Pb₂SnTiO₆ in Pmm2, No. 25 by r²SCAN => formation energy -2.05 eV atom⁻¹
ordered Ba₀.₅Sr₀.₅RuO₃ in Imm2, No. 44 by r²SCAN (remark: doubtful: it includes the strain energy of another functional's geometry) => formation energy -2.03 eV atom⁻¹
CsCl-type TiCu, input structure in space group P4/mmm by PBEsol (remark: doubtful: the run may have ended in a false, metastable or unconverged electronic or spin state) => formation energy -0.04 eV atom⁻¹ [experiment: TiCu (P4/nmm): formation enthalpy -22.25 kJ/mol (calorimetry)]
K2AgCrF6 in Fm-3m by PBE+U => formation energy -2.74 eV atom⁻¹
TaTi₂W₄Al in P4/mmm, No. 123 by MACE-MPA-0 (machine-learned potential) => formation energy 0.06 eV atom⁻¹
Hf₅TaN₆ in Amm2, No. 38 by SevenNet-0 (machine-learned potential) => formation energy -1.66 eV atom⁻¹
ordered W₀.₅Mo₀.₅S₁.₇₅Se₀.₂₅ in Pm, No. 6 by PBE+D3(BJ) => formation energy -0.93 eV atom⁻¹
ThZn₂ in P6/mmm, No. 191 by PET-OMat-S (machine-learned potential) => formation energy -0.28 eV atom⁻¹
LiCaIn₂ in F4̄3m, No. 216 by MACE-MPA-0 (machine-learned potential) => formation energy -0.31 eV atom⁻¹
willemite-II Si₃N₄ by MS2 => formation energy -1.09 eV atom⁻¹ [experiment: Si3N4 (β, P63): formation enthalpy -852 kJ/mol]
HfMoC₂ in R3̄m, No. 166 by RPBE (remark: doubtful: it includes the strain energy of another functional's geometry) => formation energy -0.47 eV atom⁻¹
Sr2SnPbO6 in Fm-3m by PBE => formation energy -1.86 eV atom⁻¹
InGa₂BAs₄ in P3m1, No. 156 by PBE => formation energy -0.02 eV atom⁻¹
Ca₂CdH₆ in I4/mmm, No. 139 by PBEsol => formation energy -0.30 eV atom⁻¹
HfSn2SiO8 in Pm by PBE (remark: doubtful: it includes the strain energy of another functional's geometry) => formation energy -2.26 eV atom⁻¹
Cd2SeTe in R3m by r²SCAN (remark: doubtful: it includes the strain energy of another functional's geometry) => formation energy -0.64 eV atom⁻¹
SrCdAlSi₂ in P3m1, No. 156 by PBE+D3(BJ) (remark: doubtful: it includes the strain energy of another functional's geometry) => formation energy -0.12 eV atom⁻¹
Th₃Al₂ in P4/mbm, No. 127 by r²SCAN+SOC => formation energy -0.28 eV atom⁻¹
In3AlO6 in Cm by MACE-MPA-0 (machine-learned potential) => formation energy -1.95 eV atom⁻¹
ZrIr₄Ga in F4̄3m, No. 216 by LDA => formation energy -0.25 eV atom⁻¹
GeSi2C3 in P63mc by PBE => formation energy -0.04 eV atom⁻¹
Sn4C3Ge in P-43m by PBE => formation energy 0.79 eV atom⁻¹
Ga₂Al₂GeO₈ in C2/m, No. 12 by PBEsol => formation energy -2.35 eV atom⁻¹
Ag2Ga2SSe3 in P3m1 by SevenNet-0 (machine-learned potential) (remark: doubtful: it includes the strain energy of another functional's geometry) => formation energy -0.09 eV atom⁻¹
InTe in P6₃/mmc, No. 194 by PET-MAD-S 1.6 (machine-learned potential) (remark: doubtful: it includes the strain energy of another functional's geometry) => formation energy -0.35 eV atom⁻¹ [experiment: InTe (I4/mcm): formation enthalpy -17.2 kcal/mol (298 K)]
ordered Mg₀.₅Cd₀.₅Se in P3m1, No. 156 by revPBE => formation energy -0.93 eV atom⁻¹
TaWSi₄ in Cmmm, No. 65 by r²SCAN+rVV10 (remark: doubtful: it includes the strain energy of another functional's geometry) => formation energy -0.36 eV atom⁻¹
ordered Sr₀.₅Ca₀.₅NbO₃ in P4/mmm, No. 123 by PBE => formation energy -2.81 eV atom⁻¹
CrTaO4 in Cmmm by r²SCAN (remark: doubtful: it includes the strain energy of another functional's geometry) => formation energy -2.83 eV atom⁻¹
SrVBi₂ in I4/mmm, No. 139 by revPBE (remark: doubtful: it includes the strain energy of another functional's geometry) => formation energy -0.27 eV atom⁻¹
SrPbRu2O6 in Imm2 by MACE-MPA-0 (machine-learned potential) => formation energy -1.50 eV atom⁻¹
Pt₂LiIn in P4/mmm, No. 123 by r²SCAN (remark: doubtful: it includes the strain energy of another functional's geometry) => formation energy -0.68 eV atom⁻¹